PBEsol predicts that Ga incorporated on the Mg sublattice (GaMg) in MgPbO$_3$ [R3c, #161] (1 out of 8) has an a-axis length of 5.410 Å, a unit-cell edge length c of 14.38 Å, an avg. dopant–NN distance (6 neighbors) of 2.028 Å and a ΔV/V (per-atom volumes) of 0.252 %. PBE predicts that Sn incorporated on the Al sublattice (SnAl) (site 2 of 3) in ordered Ga$_{0.5}$Al$_{1.5}$O$_3$ [R3, #146] (8.33% Sn substitution) has an a-axis length of 4.940 Å, a unit-cell edge length c of 13.41 Å, an avg. dopant–NN distance (6 neighbors) of 2.186 Å and a ΔV/V (per-atom volumes) of 4.112 %. In experiments on Li2PbGeS4 (I-42m), a = 6.522, c = 7.76 Å. r²SCAN gives Li$_2$PbGeS$_4$ [I$\bar{4}$2m, #121] an a-axis length of 6.516 Å and a unit-cell edge length c of 7.874 Å. PBEsol predicts that Ge incorporated on the P sublattice (GeP) (next to 2 Al and 2 Ga) in Ga$_4$Al$_4$P$_3$As$_5$ [Pm, #6] (1 out of 6) has an a-axis length of 6.803 Å, a b-axis length of 3.955 Å, a unit-cell edge length c of 13.07 Å, an avg. dopant–NN distance (4 neighbors) of 2.442 Å and a ΔV/V (per-atom volumes) of 0.865 %. r²SCAN gives ZnCdC$_2$O$_6$ [R$\bar{3}$, #148] an a-axis length of 4.789 Å and a unit-cell edge length c of 15.64 Å. PBE+D3(BJ) predicts that InS [R3m] has an a-axis length of 3.879 Å and a unit-cell edge length c of 24.09 Å. PBE predicts that Si4Ge3Sn [Cm] has an a-axis length of 6.971 Å, a b-axis length of 4.023 Å, a unit-cell edge length c of 13.31 Å, a mass density of 3.995 g/cm3, an avg. NN distance r$_{NN}$ of 2.445 Å and a mean interatomic distance between germanium and its 4 nearest neighbouring atoms of 2.485 Å. In experiments on H2ZnO2 (P-3m1), a = 3.19, c = 4.645 Å (brucite type) and the density is 4 g/cm³ (CdI2 type (C6), high-pressure form, powder, synthesised above 120 kbar at 400 C). r2SCAN+D3(BJ) gives brucite-type H$_2$ZnO$_2$ an a-axis length of 3.175 Å, a unit-cell edge length c of 4.532 Å, a mass density of 4.172 g/cm3, an avg. NN distance r$_{NN}$ of 1.191 Å and an average spacing between adjacent layers of 4.532 Å. PBEsol gives Tl$_2$Ga$_2$SeTe$_3$ [Fmm2, #42] an a-axis length of 6.660 Å, a b-axis length of 11.61 Å and a unit-cell edge length c of 11.76 Å. Measurements on CsCdF3 (Pm-3m) find a = 4.467 Å (cubic perovskite, 300 K, synchrotron powder x-ray diffraction). PBEsol predicts that cubic perovskite CsCdF₃ [Pm3̄m, cubic] has an a-axis length of 4.462 Å. r²SCAN gives In incorporated on the Ga sublattice (InGa) in ZnAlGaSe$_4$ [I$\bar{4}$, #82] (1 out of 5) an a-axis length of 5.570 Å, a unit-cell edge length c of 11.05 Å, an avg. dopant–NN distance (4 neighbors) of 2.588 Å and a ΔV/V (per-atom volumes) of 1.105 %. PBEsol predicts that Zr incorporated on the Sc sublattice (ZrSc) (site 2 of 2) in YSc$_2$InN$_4$ [P4mm, #99] (25% Zr-doped, under -0.75% (001) epitaxial strain) has an a-axis length of 3.240 Å, a unit-cell edge length c of 9.401 Å, an avg. dopant–NN distance (6 neighbors) of 2.259 Å and a ΔV/V (per-atom volumes) of 0.416 %. PBE gives Cd incorporated on the In sublattice (CdIn) (site 1 of 5) in In$_5$AlSb$_6$ [Cm, #8] (10% Cd substitution) an a-axis length of 20.29 Å, a b-axis length of 4.625 Å, a unit-cell edge length c of 9.252 Å, an avg. dopant–NN distance (4 neighbors) of 2.824 Å and a ΔV/V (per-atom volumes) of -0.611 %. r²SCAN predicts that Si$_5$C$_3$Ge$_2$ [Cm, #8] has an a-axis length of 11.49 Å, a b-axis length of 3.324 Å, a unit-cell edge length c of 8.367 Å, a mass density of 3.855 g/cm3, an avg. NN distance r$_{NN}$ of 2.000 Å and a conventional-cell β of 119.8 °. PBEsol predicts that Nb substituting for Mo in Ti3MoSi4 [Pmmm] (under -1.5% of biaxial strain in the (010) plane (on the ordered crystal's own axes), 1 in 4) has an a-axis length of 3.440 Å, a b-axis length of 4.412 Å, a unit-cell edge length c of 7.399 Å, an avg. dopant–NN distance (12 neighbors) of 2.758 Å and a ΔV/V (per-atom volumes) of 0.266 %. PBEsol predicts that B incorporated on the C sublattice (BC) in HfNb$_2$CN$_2$ [P$\bar{3}$m1, #164] (1 out of 4) has an a-axis length of 3.153 Å, a unit-cell edge length c of 7.706 Å, an avg. dopant–NN distance (6 neighbors) of 2.216 Å and a ΔV/V (per-atom volumes) of 0.778 %. PBEsol predicts that NbMoN$_2$ [P$\bar{6}$m2, #187] has an a-axis length of 2.932 Å, a unit-cell edge length c of 5.447 Å, a mass density of 8.881 g/cm3, an avg. NN distance r$_{NN}$ of 2.165 Å and a minimum distance between any two atoms of 2.157 Å. PBE gives In$_6$Al$_2$N$_7$As [Cm, #8] an a-axis length of 24.33 Å, a b-axis length of 3.515 Å and a unit-cell edge length c of 6.169 Å. PBEsol gives ordered Sc$_{0.75}$In$_{0.25}$N [R$\bar{3}$m, #166] an a-axis length of 3.202 Å, a unit-cell edge length c of 31.04 Å, a mass density of 5.526 g/cm3, an avg. NN distance r$_{NN}$ of 2.243 Å and a minimum distance between any two atoms of 2.223 Å. PBEsol gives Si$_3$GeSn$_2$ [Imm2, #44] an a-axis length of 4.114 Å, a b-axis length of 4.131 Å, a unit-cell edge length c of 17.59 Å, a mass density of 4.380 g/cm3, an avg. NN distance r$_{NN}$ of 2.498 Å and a mean interatomic distance between germanium and its 4 nearest neighbouring atoms of 2.530 Å. PBEsol gives Na2HgSn [F-43m] an a-axis length of 7.203 Å. Experimentally, Ta (Im-3m) has a = 3.3 Å (bcc, 298 K). PBE predicts that Ta [Im$\bar{3}$m, #229] has an a-axis length of 3.318 Å. PBE+D3(BJ) gives Al2SeS [R3m] an a-axis length of 3.638 Å, a unit-cell edge length c of 23.95 Å, a mass density of 2.993 g/cm3, an avg. NN distance r$_{NN}$ of 2.384 Å and an average spacing between adjacent layers of 7.984 Å. Experimentally, Se (P3121) has a = 4.36, c = 4.95 Å (gray (hexagonal)). PBE+D3(BJ) gives Se [P3121] an a-axis length of 4.063 Å and a unit-cell edge length c of 5.135 Å.